Crystal & Space group & System & lab value & Functional & Remark & Result \\
\hline
ordered GaTe$_{0.5}$Se$_{0.5}$ & - & $\mathrm{Vac_{Ga}}$[0] defect (next to 1 Ga and 3 Se) in a sheet, 36 atoms/cell & - & PBEsol & - & height between the outermost atoms 5.088 Å; mean outward shift of the defect site's first shell of neighbours -0.635 Å; largest shift of a host atom 1.745 Å \\
Si$_{4}$C$_{3}$Ge & P-4m2 & $\mathrm{F_{i}}$[0] defect, pure-element reservoirs, 32-atom supercell & - & PET-MAD-S 1.6 (machine-learned potential) & - & defect formation energy -1.2 eV \\
In4AlP3As2 & R3m & - & - & PET-OMat-S (machine-learned potential) & - & volume 26 Å³ per atom \\
Zr$_{2}$Co$_{2}$In(100) surface & P4/mbm & 7.1 Å thick film & - & PBEsol & - & work function 3.6 eV \\
corundum-type indium oxide(10-11) surface & - & 6.9 Å thick film & - & PET-OMat-S+D3(BJ) (machine-learned potential) & - & surface energy 1.1 J/m² \\
CoNi$_{4}$Al$_{3}$Si$_{2}$ & Amm2 & - & - & BLYP & doubtful: it includes the strain energy of another functional's geometry & energy of mixing from CoNi4Al5 and CoNi4Si5 in the Cmmm structure -44.24 meV/atom \\
GeSSe & P3m1 & two-dimensional structure, 2L & - & r²SCAN+D3(BJ) & - & cleavage energy 0.3 J/m² \\
HfTiO4 & P21/m & - & HfTiO4 (orthorhombic alpha-PbO2 type, disordered, Pbcn): formation enthalpy = -2034 kJ/mol (powder, 298 K, oxide-melt solution calorimetry with tabulated oxide enthalpies) & r2SCAN & doubtful: it includes the strain energy of another functional's geometry & energy of formation -3.5 eV per atom \\
BiSb$_{3}$Se$_{2}$Te$_{4}$ & Cm & - & - & PET-OMat-S+D3(BJ) (machine-learned potential) & - & shear modulus (Hill average) 16.26 GPa; Young's modulus (Hill average) 40.62 GPa; Poisson's ratio (Hill average) 0.249 \\
CsCl-type LiAg(110) surface & Pm-3m & 6.7 Å thick film & - & rSCAN & - & work function 3.7 eV \\
NbWS$_{4}$ & Cm & two-dimensional structure, 2L & - & LDA & - & work function 6.2 eV \\
C15 CsBi$_{2}$ & - & $\mathrm{Cd_{Bi}}$ defect, 1/16 substitution & - & PBE & doubtful & density of states within about 0.4 eV of the Fermi level 0.396 states/eV per atom \\
Lu$_{3}$YO$_{6}$ & Pm & - & - & PBEsol & - & volume 13 Å³ per atom \\
SnSSe & Cm & two-dimensional structure, 2L & - & HSE06@PBE & doubtful & ionization potential 6.6 eV \\
KNiPS4 & P42/mnm & - & - & HSE06 & - & calculated widest gap near the Fermi level 2.961 eV; calculated gap between filled and empty levels 2.961 eV \\
ordered WSe$_{1.75}$S$_{0.25}$ & R3m & two-dimensional structure, 2L & - & LDA & - & mean electron mass 0.44 electron masses \\
Zr$_{2}$Ni$_{2}$In(100) surface & P4/mbm & 3.6 Å thick film & - & PBE & - & mean distance to the nearest neighbour 2.564 Å; distance between the film's outermost nuclei 1.973 Å; shortest distance between two atoms 2.514 Å \\
CuSe2 & Pnnm & (100) surface, 12.5 Å film & - & PBEsol & - & mean distance to the nearest neighbour 2.387 Å; distance between the film's outermost nuclei 11.82 Å; shortest distance between two atoms 2.357 Å \\
Cs2Al2S3O & R-3m & - & - & PBE & - & shear modulus (Hill average) 19.01 GPa; Young's modulus (Hill average) 49.88 GPa; highest zone-centre vibration of the computed cell 986.8 cm⁻¹; Poisson's ratio (Hill average) 0.312; longitudinal speed of sound in a polycrystal 4.713 km/s; transverse speed of sound in a polycrystal 2.465 km/s \\
TiPd$_{2}$Te$_{4}$Se$_{2}$ & P3m1 & - & - & PET-OMAD-S (machine-learned potential) & doubtful: it includes the strain energy of another functional's geometry & energy of formation -0.4 eV per atom \\
3R-molybdenum disulfide & R3m & two-dimensional structure, 3L & - & PBE & - & calculated band gap 1.0 eV \\
ordered Mg$_{0.75}$Cd$_{0.25}$O & P-43m & - & - & LDA & doubtful & hole mass (harmonic mean over directions) 1.427 m_e \\
HfTa$_{2}$C$_{3}$(001) surface & Immm & 4.8 Å thick film & - & PET-OMat-S (machine-learned potential) & - & surface energy 3.5 J/m² \\
ordered SnS$_{0.5}$Se$_{1.5}$ & P3m1 & - & - & HSE06 & - & calculated widest gap near the Fermi level 1.271 eV; calculated gap between filled and empty levels 1.271 eV \\